Calculated properties

Ni [Fm-3m], at 3 GPa; DFT-PBE; total magnetic moment per atom: 0.6 μB per atom; vs experimental value: Ni (Fm-3m) at ambient pressure: saturation moment per atom 0.616 μB (extrapolated to 0 K)
TaZrC [P3m1, trigonal]; DFT-PBE; E<sub>form</sub>: -0.6 eV per atom
InGaAl2P4 [R3m], -1.5% uniaxial strain along [0001]; GFN1-xTB (tight binding); strain energy per atom: 1.809 meV atom⁻¹; σ<sub>uniaxial</sub> (tensile > 0): -1.709 GPa
Al<sub>3</sub>Ni<sub>3</sub>Zr<sub>2</sub>Hf [Amm2, orthorhombic], ε<sub>biax</sub> = +2.25% in the (001) plane, all other strains zero; DFT-PBEsol; near-Fermi-level density of states (DOS, window half-width ≈ 0.2 eV): 0.503 states/eV per atom; strain energy per atom: 15.88 meV atom⁻¹; direction-averaged in-plane stress σ<sub>ip</sub> (positive for tension): 6.946 GPa
Si<sub>3</sub>GeO<sub>8</sub> [P4/mmm, tetragonal]; vdW-DF-C09; calculated direct band gap: 0.741 eV
PdPtSi [P3m1, trigonal]; MACE-MPA-0 (machine-learned potential); stiffness matrix element C44: 79.06 GPa
Co<sub>3</sub>Mo<sub>3</sub>Ge<sub>2</sub>Si [P-6, hexagonal]; MACE-MPA-0 (machine-learned potential); Voigt–Reuss–Hill shear modulus: 75.14 GPa; E<sub>Hill</sub>: 202.5 GPa; stiffness matrix element C11: 302.0 GPa; stiffness matrix element C12: 162.5 GPa; stiffness matrix element C13: 196.9 GPa; stiffness matrix element C33: 276.2 GPa
NaCl-type LiF; MACE-MPA-0 (machine-learned potential) (remark: without LO-TO splitting); ω<sub>max</sub>(Γ): 260 cm^-1; vs experimental value: highest zone-centre phonon 305.2 cm⁻¹
MnFe<sub>5</sub> [P-3m1, trigonal]; MACE-MPA-0 (machine-learned potential); stiffness matrix element C44: 54.59 GPa; VRH Poisson's ratio: 0.100; longitudinal wave speed c<sub>L</sub> in a polycrystal: 4.123 km/s; speed of sound (shear waves, polycrystal): 2.749 km/s; Debye temperature from elastic constants: 406.0 K
SiGe [R-3m, rhombohedral], +2% axial strain in the [11-20] direction; PET-OMat-S (machine-learned potential); average volume per atom: 22 Å^3/atom
AlFeLa<sub>2</sub>O<sub>6</sub> [P4/mmm, tetragonal]; MACE-MPA-0 (machine-learned potential); Voigt–Reuss–Hill shear modulus: 103.1 GPa; E<sub>Hill</sub>: 259.4 GPa; VRH Poisson's ratio: 0.258; longitudinal wave speed c<sub>L</sub> in a polycrystal: 6.971 km/s; speed of sound (shear waves, polycrystal): 3.984 km/s; Debye temperature from elastic constants: 581.0 K
Sn<sub>7</sub>Si<sub>5</sub> [P3m1, trigonal]; DFT-PBE; near-Fermi-level density of states (DOS, window half-width ≈ 0.4 eV): 0.186 states/eV per atom
Ti<sub>2</sub>ZrPb<sub>3</sub>O<sub>9</sub> [Pm, monoclinic]; MACE-MPA-0 (machine-learned potential) (remark: without LO-TO splitting); ω<sub>max</sub>(Γ): 816 cm^-1
Sn<sub>2</sub>PbSrSe<sub>6</sub> [P4/mmm, tetragonal]; DFT-PBEsol; D<sub>calc</sub>: 5.845 g/cc; ⟨d<sub>NN</sub>⟩: 2.820 Å; a-axis length: 5.187 Å; c: 10.62 Å; avg. NN distance at the Sr site (20 neighbors): 4.179 Å
Pd<sub>4</sub>GeSn [P-6m2, hexagonal]; MACE-MPA-0 (machine-learned potential); lowest optical phonon frequency at Γ (imaginary shown as negative): -47.53 cm^-1
InAl3O6 [Cm]; mBJ; hole effective mass (harmonic mean over directions): 3.422 m_0
GeSi<sub>5</sub>C<sub>6</sub> [P3m1, trigonal], +1.5% axial strain in the [11-20] direction; HSE06@PBE; calculated direct band gap: 4.115 eV
K3Sb [P63/mmc]; optB88-vdW; average volume per atom: 42 Å^3/atom; vs experimental value: volume 42.02 Å³/atom (diffraction)
ReWO<sub>6</sub> [Pmma, orthorhombic]; DFT (LDA); incompressibility: 103 GPa
PbWS3Se [P3m1]; DFT-PBEsol; near-Fermi-level density of states (DOS, window half-width ≈ 0.2 eV): 0.658 states/eV per atom
LaFeSi [P4/nmm], +1% uniaxial strain along [110], other dimensions held; MACE-MPA-0 (machine-learned potential) (remark: without LO-TO splitting); ω<sub>max</sub>(Γ): 335 cm^-1
PdCoSi<sub>2</sub> [P2<sub>1</sub>, monoclinic], (001) biaxial strain, ε = +0.5%; DFT-PBE; average volume per atom: 13 Å^3/atom
hexagonal La<sub>2</sub>O<sub>2</sub>S; GW (G0W0 from PBE); calculated direct band gap: 5.353 eV
rutile HfO<sub>2</sub> [P4<sub>2</sub>/mnm, tetragonal], (001) biaxial strain, ε = +1.5%; DFT-PBEsol; calculated direct band gap: 3.714 eV; vs experimental value: unstrained HfO2 (phase not stated): smallest direct gap 5.9 eV